{"compound": "Ta2NbSi6", "space_group": "C222", "method": "BLYP", "average DOS within approximately ±0.2 eV of the Fermi level [states/eV per atom]": 0.369}
{"compound": "antiperovskite InY3C", "system": "-2.4% biaxial strain parallel to (110)", "method": "DFT (r2SCAN)", "remark": "without LO-TO splitting", "highest-frequency Γ mode without LO–TO splitting [cm^-1]": 401}
{"compound": "Sn2Cr3O9", "space_group": "Cc", "method": "DFT (r2SCAN)", "largest atomic spin magnetic moment [μB]": 2.880}
{"compound": "Sn3S2Se", "space_group": "Immm", "system": "-3% biaxial strain in (100), no Poisson relaxation", "method": "DFT-PBEsol", "ΔE vs. the undeformed cell [meV/atom]": 21.75, "direction-averaged in-plane stress σ_ip (positive for tension) [GPa]": -4.777}
{"compound": "AgRhPtBi", "space_group": "F-43m", "method": "MACE-MPA-0 (machine-learned potential)", "formation energy from the elements [eV atom⁻¹]": 0.03}
{"compound": "ZrCoLu2O6", "space_group": "Fm-3m", "method": "DFT-PBE", "mass density [g/cc]": 8.250}
{"compound": "ordered Si0.5Sn0.5", "space_group": "R-3m", "method": "DFT (LDA)", "remark": "without LO-TO splitting", "highest-frequency Γ mode without LO–TO splitting [cm^-1]": 450}
{"compound": "ordered Hg0.5Cd0.5S0.5Te0.5", "space_group": "R3m", "system": "P = 2 GPa", "method": "CHGNet 0.3.0 (machine-learned potential)", "volume per atom [Å³ per atom]": 29.6}
{"compound": "face-centered cubic Co", "method": "DFT-PBE", "average DOS within approximately ±0.2 eV of the Fermi level [states/eV per atom]": 1.178, "mean magnitude of the group velocity on the Fermi surface [10⁵ m/s]": 3.747, "spin polarization ratio near the Fermi energy [%]": -73.67, "G_Hill [GPa]": 104.7, "Young's modulus (Voigt–Reuss–Hill average) [GPa]": 270.3, "second-order elastic constant C11 [GPa]": 299.2, "experiment": "Young's modulus 199.7 GPa (β (fcc), 298 K), C11 225 GPa (298 K); Co (P63/mmc): shear modulus 77.47 GPa (polycrystal, averaged literature data, extrapolated to 0 K with empirical linear temperature law)"}
{"compound": "As3N5", "space_group": "Imm2", "system": "+2.4% biaxial strain in (100), no Poisson relaxation", "method": "DFT-PBEsol", "calculated direct gap E_g,dir [eV]": 1.556}
{"compound": "O3-CoNaO2", "system": "+2% axial strain in the [1-100] direction", "method": "TASK", "remark": "doubtful: the result may have an error that comes from the set-up or the analysis", "hole effective mass m_h* harmonically averaged over directions [m_e]": 4.624}
{"compound": "NbZn2", "space_group": "Fd-3m", "method": "SevenNet-l3i5 (machine-learned potential)", "volume per atom [Å³ per atom]": 15.1, "experiment": "NbZn2 (P63/mmc): volume 15.02 Å³/atom (diffraction)"}